Ba$_{3}$Mg$_{4}$Ge$_{4}$ (space group I4/mmm), pH: 7 / a Pourbaix diagram (r2SCAN, with tabulated energies of ions and oxides) / driving force to decompose in water at pH 7 and 1.23 V: 5.95 eV per atom / share of its atoms other than O and H that dissolve or leave as gas at pH 7 and 1.23 V: 100 % / volume of the solids with oxygen that it turns into at pH 7 and 1.23 V, over its own: 0.0
Li$_{2}$Pt$_{3}$Al$_{6}$ (space group P-3m1), pH: 7 / a Pourbaix diagram (r2SCAN, with tabulated energies of ions and oxides) / driving force to decompose in water at pH 7 and 1.23 V: 4.59 eV per atom / share of its atoms other than O and H that dissolve or leave as gas at pH 7 and 1.23 V: 18 % / volume of the solids with oxygen that it turns into at pH 7 and 1.23 V, over its own: 2.3
SrAu (space group Pm-3m), pH: 7 / a Pourbaix diagram (r2SCAN, with tabulated energies of ions and oxides) / driving force to decompose in water at pH 7 and 1.23 V: 3.15 eV per atom / share of its atoms other than O and H that dissolve or leave as gas at pH 7 and 1.23 V: 50 % / volume of the solids with oxygen that it turns into at pH 7 and 1.23 V, over its own: 0.0
PtAlSi (space group F-43m), pH: 7 / a Pourbaix diagram (r2SCAN, with tabulated energies of ions and oxides) / driving force to decompose in water at pH 7 and 1.23 V: 5.28 eV per atom / share of its atoms other than O and H that dissolve or leave as gas at pH 7 and 1.23 V: 0.0 % / volume of the solids with oxygen that it turns into at pH 7 and 1.23 V, over its own: 2.4
Zn$_{2}$Si$_{2}$O$_{3}$(PO$_{4}$)$_{2}$ (space group C2), pH: 7 / a Pourbaix diagram (r2SCAN, with tabulated energies of ions and oxides) / driving force to decompose in water at pH 7 and 1.23 V: 0.10 eV per atom / share of its atoms other than O and H that dissolve or leave as gas at pH 7 and 1.23 V: 100 % / volume of the solids with oxygen that it turns into at pH 7 and 1.23 V, over its own: 0.0
Mg$_{5}$InGa (space group P4/mmm), pH: 7 / a Pourbaix diagram (r2SCAN, with tabulated energies of ions and oxides) / driving force to decompose in water at pH 7 and 1.23 V: 6.02 eV per atom / share of its atoms other than O and H that dissolve or leave as gas at pH 7 and 1.23 V: 71 % / volume of the solids with oxygen that it turns into at pH 7 and 1.23 V, over its own: 0.6
K$_{3}$Ag$_{2}$Cl$_{5}$ (space group Imm2), pH: 7 / a Pourbaix diagram (r2SCAN+rVV10, with tabulated energies of ions and oxides) / driving force to decompose in water at pH 7 and 1.23 V: 0.32 eV per atom / share of its atoms other than O and H that dissolve or leave as gas at pH 7 and 1.23 V: 100 % / volume of the solids with oxygen that it turns into at pH 7 and 1.23 V, over its own: 0.0
BaPtBi (space group P-6m2), pH: 7 / a Pourbaix diagram (r2SCAN+rVV10, with tabulated energies of ions and oxides) / driving force to decompose in water at pH 7 and 1.23 V: 3.09 eV per atom / share of its atoms other than O and H that dissolve or leave as gas at pH 7 and 1.23 V: 33 % / volume of the solids with oxygen that it turns into at pH 7 and 1.23 V, over its own: 0.7
Si4O5(PO4)2 (space group P-1), pH: 7 / a Pourbaix diagram (r2SCAN, with tabulated energies of ions and oxides) / driving force to decompose in water at pH 7 and 1.23 V: 0.20 eV per atom / share of its atoms other than O and H that dissolve or leave as gas at pH 7 and 1.23 V: 100 % / volume of the solids with oxygen that it turns into at pH 7 and 1.23 V, over its own: 0.0
α-beryllium chloride (space group Ibam), pH: 7 / a Pourbaix diagram (r2SCAN+rVV10, with tabulated energies of ions and oxides) / driving force to decompose in water at pH 7 and 1.23 V: 1.07 eV per atom / share of its atoms other than O and H that dissolve or leave as gas at pH 7 and 1.23 V: 67 % / volume of the solids with oxygen that it turns into at pH 7 and 1.23 V, over its own: 0.2
LuYPtAg (space group F-43m), pH: 7 / a Pourbaix diagram (r2SCAN, with tabulated energies of ions and oxides) / driving force to decompose in water at pH 7 and 1.23 V: 4.48 eV per atom / share of its atoms other than O and H that dissolve or leave as gas at pH 7 and 1.23 V: 50 % / volume of the solids with oxygen that it turns into at pH 7 and 1.23 V, over its own: 0.8
vanadium pentoxide (space group C2/c), pH: 7 / a Pourbaix diagram (r2SCAN+rVV10, with tabulated energies of ions and oxides) / driving force to decompose in water at pH 7 and 1.23 V: 0.10 eV per atom / share of its atoms other than O and H that dissolve or leave as gas at pH 7 and 1.23 V: 100 % / volume of the solids with oxygen that it turns into at pH 7 and 1.23 V, over its own: 0.0
BiScS$_{3}$ (space group Pnma), pH: 7 / a Pourbaix diagram (r2SCAN, with tabulated energies of ions and oxides) / driving force to decompose in water at pH 7 and 1.23 V: 5.06 eV per atom / share of its atoms other than O and H that dissolve or leave as gas at pH 7 and 1.23 V: 60 % / volume of the solids with oxygen that it turns into at pH 7 and 1.23 V, over its own: 0.6
NbPt (space group P4/mmm), pH: 7 / a Pourbaix diagram (r2SCAN, with tabulated energies of ions and oxides) / driving force to decompose in water at pH 7 and 1.23 V: 4.33 eV per atom / share of its atoms other than O and H that dissolve or leave as gas at pH 7 and 1.23 V: 0.0 % / volume of the solids with oxygen that it turns into at pH 7 and 1.23 V, over its own: 2.3